DFT results

crystal & space group & system & theory & remark & result & measured \\
\hline
AgO4I & I-42m & -2% biaxial strain in the (001) plane & PBE+D3(BJ) & - & V/N 15.9 Å³ per atom & unstrained AgO4I (I41/a): volume 14.51 Å³/atom (diffraction) \\
NbNBr & Pmn2_1, orthorhombic & +1.5% uniaxial strain along [100], other dimensions held & rev-vdW-DF2 & - & D(E) averaged from about 0.2 eV below to about 0.2 eV above EF 0.474 states/eV per atom; total energy per atom referenced to zero strain 2.109 meV atom⁻¹; stress along the uniaxial loading direction (positive for tension) 2.116 GPa & - \\
Cd2SSe & P3m1, trigonal & +2% uniaxial strain along [0001] & revTPSS & - & total energy per atom referenced to zero strain 1.707 meV atom⁻¹; stress along the uniaxial loading direction (positive for tension) 1.112 GPa & - \\
Mg2SnCdSe4 & P4/mmm, tetragonal & - & MACE-MPA-0 (machine-learned potential) & - & enthalpy of formation -0.80 eV per atom & - \\
ZrWSiN & R3m & - & PBEsol & doubtful: it includes the strain energy of another functional's geometry & enthalpy of formation -0.56 eV per atom & - \\
RuCo3Si8 & C2/m, monoclinic & - & PET-OMat-S (machine-learned potential) & - & Hill shear modulus 48.70 GPa; VRH-averaged elastic modulus E 132.4 GPa & - \\
ZrTi3O8 & P-4m2, tetragonal & - & PBEsol & - & electron effective mass 0.64 m0 & - \\
Sn6GeSi9 & R3m, rhombohedral & -1% uniaxial strain along [11-20] & PBEsol & - & V/N 25.9 Å³ per atom & - \\
In2GaAlP4 & R3m, rhombohedral & at 2 GPa & LDA & - & V/N 21.8 Å³ per atom & - \\
indium fluoride & Pm-3m, cubic & - & PBE0 & - & computed minimum direct band gap 7.216 eV & InF3 (R-3c): band gap 8.2 eV \\
TaNbO5 & Pm, monoclinic & -1.2% biaxial strain in the (010) plane & PBE & doubtful & electron effective mass 0.47 m0 & - \\
Ca2AuN & Fm-3m, cubic & at 5 GPa & MACE-MPA-0 (machine-learned potential) & - & V/N 18.7 Å³ per atom & Ca2AuN (Cmcm) at ambient pressure: volume 19.89 Å³/atom (diffraction) \\
NbSnSe2Te2 & P2/m & -4.5% biaxial strain in the (001) plane & PBE+D3(BJ) & - & longest Te–X distance (X = first-shell neighbor) 2.968 Å; perpendicular strain ε⊥ along the (001) normal 2.873 % & - \\
SnGe7 & P3m1, trigonal & -1.5% biaxial strain in the (0001) plane & SevenNet-0 (machine-learned potential) & - & V/N 25.0 Å³ per atom & - \\
Zr4S5Te3 & Pm, monoclinic & - & optB88-vdW & - & D(E) averaged from about 0.4 eV below to about 0.4 eV above EF 0.191 states/eV per atom & - \\
Co2Pt2PdNi & C2/m, monoclinic & +1% biaxial strain in the (001) plane & MACE-MPA-0 (machine-learned potential) & - & V/N 13.6 Å³ per atom & - \\
GaAlPSb & R3m & -3% biaxial strain in the (10-10) plane & PET-OMat-S (machine-learned potential) & - & total energy per atom referenced to zero strain 18.36 meV atom⁻¹; avg. in-plane stress (+ = tension) -3.965 GPa & - \\
LaPbAlNbO6 & P4_2/mmc, tetragonal & - & MACE-MPA-0 (machine-learned potential) & - & enthalpy of formation -2.67 eV per atom & - \\
BiAlO3 & P6_3/mmc, hexagonal & - & HSE06@PBE & - & computed bandgap energy 2.51 eV & - \\
WMoCuAl5 & P4/mmm, tetragonal & - & LDA & - & computed bandgap energy 0.00 eV & - \\
CaAgOF & P4/nmm, tetragonal & on the lattice of PbAgOF & PBE0@PBE & - & computed minimum direct band gap 1.938 eV & - \\
MoReP2 & P-3m1 & - & PBE & - & D_calc 9.894 g/cm3; average distance from each atom to its closest neighbor 2.447 Å; a-axis length 3.248 Å; lattice constant c 6.320 Å; average distance from the Re site to its 6 nearest neighbors 2.442 Å & - \\
zinc tin nitride & P-6m2, hexagonal & - & PBE & - & D_calc 6.640 g/cm3; average distance from each atom to its closest neighbor 2.120 Å; a-axis length 3.672 Å; lattice constant c 4.543 Å; average distance from the Sn site to its 5 nearest neighbors 2.181 Å & - \\
PbSi2Ge3 & P3m1, trigonal & +2.25% biaxial strain in the (0001) plane & PBE & - & D(E) averaged from about 0.2 eV below to about 0.2 eV above EF 0.129 states/eV per atom; total energy per atom referenced to zero strain 8.751 meV atom⁻¹; avg. in-plane stress (+ = tension) 2.390 GPa & - \\
Re2SSeTe2 & P3m1 & - & LDA & - & V/N 20.1 Å³ per atom & - \\
In4GaP2Sb3 & R3m, rhombohedral & - & revTPSS & doubtful: it includes the strain energy of another functional's geometry & enthalpy of formation -0.05 eV per atom & - \\
Ba2CuCrF8 & Fmmm, orthorhombic & +0.75% biaxial strain in the (100) plane & PBE & - & a-axis length 8.700 Å; unit-cell parameter b 8.594 Å; lattice constant c 11.27 Å; D_calc 4.274 g/cm3; average distance from each atom to its closest neighbor 2.077 Å; shortest F–X distance (X in the first shell) 1.937 Å & - \\
In2AlGaO6 & Cm, monoclinic & +1.5% biaxial strain in the (001) plane & PBE0@PBE & - & computed minimum direct band gap 4.386 eV & - \\
GaAl2As3 & I-4m2, tetragonal & +2% uniaxial strain along [001], other dimensions held & HSE06@PBE & - & computed bandgap energy 1.91 eV & - \\
PbSnBi2 & R3m & at 2 GPa & LDA & - & V/N 29.9 Å³ per atom & - \\
MgAl & R-3m, rhombohedral & - & PBEsol & - & V/N 19.2 Å³ per atom & - \\
NiPtTe2 & P-3m1, trigonal & - & PBE & - & V/N 20.4 Å³ per atom & - \\